Computed values

Within DFT (PBEsol), V2SiSb3 (space group #115) (lattice fixed to that of Ti2SiSb3) is found to have a 300 K lattice-scattering resistivity in the basal plane of 113.8 μΩ-cm, a ρph(300 K) along c of 124.4 μΩ-cm, an electron-phonon mass enhancement parameter λ of 0.450 and an electronic mean free path at T = 300 K of 2.404 nm. Within r2SCAN meta-GGA, Pd5InP (space group P4/mmm) is found to have a 300 K lattice-scattering resistivity in the basal plane of 15.22 μΩ-cm, a ρph(300 K) along c of 9.553 μΩ-cm, an electron-phonon mass enhancement parameter λ of 0.128 and an electronic mean free path at T = 300 K of 26.04 nm. Ba2Al4Si3Ge (space group #115) was studied in r2SCAN meta-GGA, where its 300 K lattice-scattering resistivity in the basal plane equals 14.88 μΩ-cm, its ρph(300 K) along c equals 255.0 μΩ-cm, its electron-phonon mass enhancement parameter λ equals 0.557 and its electronic mean free path at T = 300 K equals 7.347 nm. B3N2As (space group #156) (external pressure of 2 GPa) was studied in r2SCAN meta-GGA, where its 300 K lattice-scattering resistivity in the basal plane equals 21.30 μΩ-cm, its ρph(300 K) along c equals 39.01 μΩ-cm, its electron-phonon mass enhancement parameter λ equals 0.305 and its electronic mean free path at T = 300 K equals 14.29 nm. Ti2NP (space group R3m) (on the lattice of Ti2NAs) was studied in r2SCAN meta-GGA (remark: doubtful), where its 300 K lattice-scattering resistivity in the basal plane equals 29.04 μΩ-cm, its ρph(300 K) along c equals 34.51 μΩ-cm, its electron-phonon mass enhancement parameter λ equals 0.112 and its electronic mean free path at T = 300 K equals 20.45 nm. Ti2InSi (space group #123) was studied in r2SCAN meta-GGA, where its 300 K lattice-scattering resistivity in the basal plane equals 25.34 μΩ-cm, its ρph(300 K) along c equals 57.14 μΩ-cm, its electron-phonon mass enhancement parameter λ equals 0.384 and its electronic mean free path at T = 300 K equals 5.741 nm. IrRh2Zn (space group I-4m2) was studied in r2SCAN meta-GGA, where its 300 K lattice-scattering resistivity in the basal plane equals 10.12 μΩ-cm, its ρph(300 K) along c equals 22.41 μΩ-cm, its electron-phonon mass enhancement parameter λ equals 0.245 and its electronic mean free path at T = 300 K equals 9.267 nm. TiIrSi (space group #189) was studied in DFT (PBEsol) (remark: doubtful), where its 300 K lattice-scattering resistivity in the basal plane equals 244.9 μΩ-cm, its ρph(300 K) along c equals 94.41 μΩ-cm, its electron-phonon mass enhancement parameter λ equals 0.707 and its electronic mean free path at T = 300 K equals 1.334 nm. Within r2SCAN meta-GGA, Zr2PdAl3 (space group #166) is found to have a 300 K lattice-scattering resistivity in the basal plane of 48.24 μΩ-cm, a ρph(300 K) along c of 27.84 μΩ-cm, an electron-phonon mass enhancement parameter λ of 0.334 and an electronic mean free path at T = 300 K of 4.821 nm. Within r2SCAN meta-GGA, TiHfSb (space group #107) (lattice fixed to that of TiNbSb) is found to have a 300 K lattice-scattering resistivity in the basal plane of 55.81 μΩ-cm, a ρph(300 K) along c of 29.20 μΩ-cm, an electron-phonon mass enhancement parameter λ of 0.411 and an electronic mean free path at T = 300 K of 3.568 nm. Within r2SCAN meta-GGA, Au2Ag2SnSb (space group #160) is found to have a 300 K lattice-scattering resistivity in the basal plane of 29.38 μΩ-cm, a ρph(300 K) along c of 24.80 μΩ-cm, an electron-phonon mass enhancement parameter λ of 0.788 and an electronic mean free path at T = 300 K of 5.359 nm. Within r2SCAN meta-GGA, LaYS2 (space group #160) is found to have a 300 K lattice-scattering resistivity in the basal plane of 27.39 μΩ-cm, a ρph(300 K) along c of 63.61 μΩ-cm, an electron-phonon mass enhancement parameter λ of 0.151 and an electronic mean free path at T = 300 K of 13.88 nm. TiMg (space group P4/nmm) was studied in DFT (PBEsol), where its 300 K lattice-scattering resistivity in the basal plane equals 23.10 μΩ-cm, its ρph(300 K) along c equals 43.13 μΩ-cm, its electron-phonon mass enhancement parameter λ equals 0.352 and its electronic mean free path at T = 300 K equals 9.959 nm. Zr2GaC (space group #166) was studied in r2SCAN meta-GGA, where its 300 K lattice-scattering resistivity in the basal plane equals 17.60 μΩ-cm, its ρph(300 K) along c equals 54.65 μΩ-cm, its electron-phonon mass enhancement parameter λ equals 0.363 and its electronic mean free path at T = 300 K equals 7.988 nm. La3MgN (space group #123) (lattice fixed to that of La3ZnN) was studied in DFT (PBEsol), where its 300 K lattice-scattering resistivity in the basal plane equals 26.65 μΩ-cm, its ρph(300 K) along c equals 45.85 μΩ-cm, its electron-phonon mass enhancement parameter λ equals 0.527 and its electronic mean free path at T = 300 K equals 4.482 nm. MgYAlGe2 (space group #156) was studied in r2SCAN meta-GGA (remark: doubtful), where its 300 K lattice-scattering resistivity in the basal plane equals 54.75 μΩ-cm, its ρph(300 K) along c equals 87.91 μΩ-cm, its electron-phonon mass enhancement parameter λ equals 0.185 and its electronic mean free path at T = 300 K equals 17.05 nm. hexagonal Pd2Ge (space group P-62m) was studied in DFT (PBEsol), where its 300 K lattice-scattering resistivity in the basal plane equals 18.67 μΩ-cm, its ρph(300 K) along c equals 13.43 μΩ-cm, its electron-phonon mass enhancement parameter λ equals 0.291 and its electronic mean free path at T = 300 K equals 10.98 nm. Within DFT (PBEsol), CuHfP2 (space group #129) is found to have a 300 K lattice-scattering resistivity in the basal plane of 16.73 μΩ-cm, a ρph(300 K) along c of 63.36 μΩ-cm, an electron-phonon mass enhancement parameter λ of 0.470 and an electronic mean free path at T = 300 K of 6.703 nm. LaB2C2 (space group #140) (lattice fixed to that of YB2C2) was studied in DFT (PBEsol), where its 300 K lattice-scattering resistivity in the basal plane equals 9.546 μΩ-cm, its ρph(300 K) along c equals 13.43 μΩ-cm, its electron-phonon mass enhancement parameter λ equals 0.332 and its electronic mean free path at T = 300 K equals 15.65 nm. LuNi2B2C (space group I4/mmm) (+1.5% uniaxial strain along [001], other dimensions held) was studied in r2SCAN meta-GGA, where its 300 K lattice-scattering resistivity in the basal plane equals 47.72 μΩ-cm, its ρph(300 K) along c equals 47.45 μΩ-cm, its electron-phonon mass enhancement parameter λ equals 1.272 and its electronic mean free path at T = 300 K equals 2.631 nm. Measurements on unstrained LuNi2B2C (I4/mmm) find a resistivity of 46.8 μΩ cm (single crystal, in the basal plane, 295 K, in-plane resistivity), a resistivity of 36 μΩ cm (single crystal, 300 K, dc transport) and an electron–phonon coupling constant of 1.14 (single crystal, by McMillan's formula, from Tc and the Debye temperature). Within r2SCAN meta-GGA, HfCuGa2 (space group #123) (lattice fixed to that of TaCuGa2) is found to have a 300 K lattice-scattering resistivity in the basal plane of 12.64 μΩ-cm, a ρph(300 K) along c of 8.817 μΩ-cm, an electron-phonon mass enhancement parameter λ of 0.267 and an electronic mean free path at T = 300 K of 13.71 nm. Within r2SCAN meta-GGA, LaRu2GeSi (space group #107) is found to have a 300 K lattice-scattering resistivity in the basal plane of 27.76 μΩ-cm, a ρph(300 K) along c of 10.78 μΩ-cm, an electron-phonon mass enhancement parameter λ of 0.251 and an electronic mean free path at T = 300 K of 9.746 nm. Within DFT (PBEsol), Lu3C2 (space group #164) (lattice fixed to that of Y3C2) (remark: doubtful) is found to have a 300 K lattice-scattering resistivity in the basal plane of 44.56 μΩ-cm, a ρph(300 K) along c of 881.8 μΩ-cm, an electron-phonon mass enhancement parameter λ of 0.270 and an electronic mean free path at T = 300 K of 6.210 nm. Within r2SCAN meta-GGA, TaWO4 (space group P-421m) is found to have a 300 K lattice-scattering resistivity in the basal plane of 39.70 μΩ-cm, a ρph(300 K) along c of 164.3 μΩ-cm, an electron-phonon mass enhancement parameter λ of 0.393 and an electronic mean free path at T = 300 K of 4.349 nm.